Simulation summary

optPBE-vdW run on rhombohedral Bi2S2Te (space group R3m, #160) (remark: doubtful) finished: mh* (harmonic average over directions) = 0.995 m_e
r2SCAN run on rhombohedral KRhSe2 (space group R-3m, #166), uniaxially strained by +2% along [0001], zero transverse strain finished: mh* (harmonic average over directions) = 1.285 m_e, E_strain = 1.837 meV per atom, axial stress under uniaxial loading (tensile positive) = 1.409 GPa
PBEsol run on trigonal La2Y3ScS9 (space group P3m1, #156) finished: mh* (harmonic average over directions) = 0.520 m_e
r2SCAN run on orthorhombic Mg3MnO4 (space group Cmmm, #65) (remark: not the ground state; doubtful) finished: mh* (harmonic average over directions) = 1.884 m_e
HSE06+D3 run on CO (space group Pnma), at 0.5 GPa (remark: doubtful) finished: mh* (harmonic average over directions) = 4.541 m_e
r2SCAN run on orthorhombic CN (space group Pnnm, #58), at p = 16 GPa finished: mh* (harmonic average over directions) = 0.661 m_e
r2SCAN+D3(BJ) run on monoclinic C12H16CdN2S8 (space group C2/m, #12), (010) plane strained biaxially by +1.6%, remaining dimensions unchanged (remark: doubtful) finished: mh* (harmonic average over directions) = 2.992 m_e
r2SCAN run on cubic potassium thioarsenate (space group I-43m, #217), at the lattice parameters of Rb3AsS4 finished: mh* (harmonic average over directions) = 1.760 m_e
r2SCAN+D3(BJ) run on C5H13Cl3N2Cd (space group P21) (remark: doubtful) finished: mh* (harmonic average over directions) = 3.190 m_e
rev-vdW-DF2 run on MoSe2 (space group P-6m2), at 2 GPa finished: mh* (harmonic average over directions) = 1.023 m_e [experimental value: MoSe2 (P63/mmc): hole mass 0.6 m_e (monolayer, 80 K, micro-ARPES)]
r2SCAN run on orthorhombic TiSi2O6 (space group C222, #21) finished: mh* (harmonic average over directions) = 2.102 m_e
PBEsol run on orthorhombic MgCdO2 (space group Pmmn, #59) finished: mh* (harmonic average over directions) = 1.294 m_e